Cr2Ge2Mg (space group No. 139) | DFT-PBE | E_form 0.08 eV atom⁻¹
Heusler Ru2SnTi (space group No. 225) | r²SCAN+rVV10 | E_form -0.67 eV atom⁻¹
beta-lithium aluminum hydride | rev-vdW-DF2 | E_form -0.19 eV atom⁻¹; vs experiment: LiAlH4 (P21/c): formation enthalpy -116.3 kJ/mol (298.15 K)
marcasite-type osmium diantimonide | r²SCAN+rVV10 | E_form -0.06 eV atom⁻¹; vs experiment: formation enthalpy -22.2 kJ/mol (powder, high-temperature direct synthesis calorimetry)
S3SnZr (space group No. 62) | r²SCAN+rVV10 | E_form -1.30 eV atom⁻¹
BeCs2GeO4 (space group No. 216) | DFT-r2SCAN | E_form -2.09 eV atom⁻¹
AuCa (space group No. 221) | DFT-PBE | E_form -0.79 eV atom⁻¹
BeN2Zr (space group No. 156) | DFT-r2SCAN | E_form -1.37 eV atom⁻¹
Li2(OH)I (space group Pnma) | DFT-r2SCAN | E_form -1.56 eV atom⁻¹
PPt2Rh4 (space group No. 123) | DFT-r2SCAN | E_form -0.29 eV atom⁻¹
Na4P4O8N4H4·2H2O (space group No. 15) | DFT-r2SCAN | E_form -1.54 eV atom⁻¹
Se3SnTh (space group No. 62) | r²SCAN+rVV10 | E_form -1.38 eV atom⁻¹
Cs2O6Zn5 (space group No. 22) | r²SCAN+rVV10 | E_form -1.47 eV atom⁻¹
LiBe4AlN4 (space group P2/m) | DFT-r2SCAN | E_form -1.21 eV atom⁻¹
P2SrZn2 (space group No. 164) | DFT-r2SCAN | E_form -0.84 eV atom⁻¹
HfPoSe (space group No. 62) | DFT-r2SCAN | E_form -1.11 eV atom⁻¹